First-principles data

PET-OMat-S (machine-learned potential) gives Al4TeSeP2 (Fmm2) (at 6 GPa) a volume of 19.1 Å³/atom. DFT (PBEsol) gives WV6N7 (No. 148) a formation energy of -1.03 eV/atom. r2SCAN meta-GGA gives ordered In0.75Ga0.25S (No. 121) a theoretical band gap of 0.38 eV. EAM (force field) gives CoCu3 (No. 67) a lowest optical phonon at the zone centre (negative if imaginary) of -78.49 cm⁻¹. Stillinger-Weber (force field) gives ordered Cd0.75Hg0.25Se0.5Te0.5 (No. 25) a lowest optical phonon at the zone centre (negative if imaginary) of 47.46 cm⁻¹. PET-MAD-S 1.6+D3(BJ) (machine-learned potential) gives ordered Ge0.25Si0.75O2 (No. 12) a volume of 8.1 Å³/atom. DFT (PBEsol) predicts that Li2CoMn3O8 (No. 160) has a lattice constant a of 5.687 Å, a lattice constant c of 14.09 Å, a density of 4.615 g/cm³ and a mean distance to the nearest neighbour of 1.884 Å. DFT (PBE) predicts that AgInAsCl (No. 24) (-1% (001) biaxial strain) has a volume of 29.5 Å³/atom. DFT (PBE) gives ordered Mg0.5Zn0.5O (No. 156) (-2.4% strain along [11-20], no Poisson relaxation) a mean distance to the nearest neighbour of 1.978 Å, a shortest distance from O to its first shell of neighbours of 1.966 Å and a longest distance from O to its first shell of neighbours of 1.996 Å. HSE06@PBE predicts that natroxalate (NaCO2) has a theoretical band gap of 5.17 eV. r2SCAN meta-GGA gives rutile TiO2 (P42/mnm) a theoretical smallest direct gap of 2.256 eV. As measured, it has a smallest direct gap of 3.2 eV (rutile). DFT (PBEsol) gives a 2D sheet of InSe (remark: without LO-TO splitting) a highest zone-center phonon frequency of 226 cm-1. DFT (PBE) gives Zr3Si5Ge8 (No. 25) a density of states within about 0.4 eV of the Fermi level of 0.544 states/eV per atom. PET-OMat-S (machine-learned potential) gives chalcopyrite ZnSnAs2 a volume of 26.3 Å³/atom. Experiment gives it a volume of 25.04 Å³/atom (diffraction). WC gives Sn (No. 74) a density of states within about 0.4 eV of the Fermi level of 0.468 states/eV per atom. r2SCAN meta-GGA gives a sheet of TiS2 an electron affinity of 5.76 eV.